Computed values

We ran rVV10+U+SOC on Gd2CN2O2 (P-3m1) and found that its magnetization M is 2.0 Bohr magnetons per atom. When C10F8 (P21/c) (+2.4% uniaxial strain along [010], other dimensions held) is calculated with r2SCAN+D3(BJ), the strain energy per atom is 0.343 meV per atom and the tension-positive uniaxial stress is 0.372 GPa. When TiSe2 (R-3m) is calculated with rev-vdW-DF2, the density of states N(E) averaged over approximately EF ± 0.2 eV is 0.307 states/eV per atom and the Fermi velocity averaged over the Fermi surface is 3.883 10⁵ m/s. When MgFe2B2 (I4/mmm) is calculated with DFT (PBEsol) (remark: not the ground state), the lowest q = 0 optical phonon frequency ν_opt (minus sign if imaginary) is 245.4 cm-1. We ran HSE06 hybrid DFT on ullmannite-type IrBiSe (+1.6% uniaxial strain parallel to [111]) and found that its calculated smallest direct gap is 1.608 eV, its strain energy per atom is 2.933 meV per atom and its tension-positive uniaxial stress is 2.892 GPa. We ran vdW-DF-cx on KCd2Mg2As3 (R-3m) and found that its formation energy is -0.4 eV/atom. When Bi2TeO6 (Aea2) (biaxial ε∥ = -1.5%, (001) plane) is calculated with r2SCAN meta-GGA, the maximum distance from O to its first-shell neighbors is 2.358 Å and the strain perpendicular to the (001) plane is 0.818 %. When Al4B3As7 (R3m) is calculated with r2SCAN meta-GGA, the volumetric mass density is 4.153 g cm⁻³, the average nearest-neighbor distance is 2.220 Å, the cell parameter a is 3.746 Å, the lattice constant c is 65.62 Å and the ⟨dNN⟩ (Al site, 4-fold coordination) is 2.389 Å. We ran DFT (PBEsol) on K7AgO4 (Imm2) and found that its formation energy is -0.9 eV/atom. When HfNbMnFe (F-43m) is calculated with SG4, the lowest q = 0 optical phonon frequency ν_opt (minus sign if imaginary) is 197.3 cm-1. We ran AM05 on FeRu5Si4 (P4/mmm) (remark: not the ground state; doubtful: it includes the strain energy of another functional's geometry) and found that its formation energy is -0.6 eV/atom. When FeRh2S4 (P-1) (+2% uniaxial strain parallel to [001]) is calculated with DFT (PBEsol), the volume is 15 Å³ per atom. We ran HSE06 hybrid DFT on Ti2Ag (I4/mmm) (+0.75% uniaxial strain parallel to [100]) and found that its calculated electronic band gap is 0.0 eV. When PbGe2F6 (C2/m) is calculated with HSE06 hybrid DFT, the calculated smallest direct gap is 4.647 eV. We ran PET-OMat-S (machine-learned potential) on Mn2ZnGa (P4/mmm) and found that its arithmetic mean of the Voigt and Reuss shear moduli is 63.55 GPa, its Young's modulus E in the Hill approximation is 156.0 GPa, its c11 is 161.7 GPa, its c12 is 43.49 GPa, its c13 is 76.37 GPa and its c33 is 143.8 GPa. We ran PET-MAD-S 1.6+D3(BJ) (machine-learned potential) on C10H4Br4N2 (Cc) (at a pressure of 4 GPa) and found that its volume is 13 Å³ per atom. Experiment gives C10H4Br4N2 (Cc) at ambient pressure a volume of 15.21 Å³/atom (110 K, diffraction).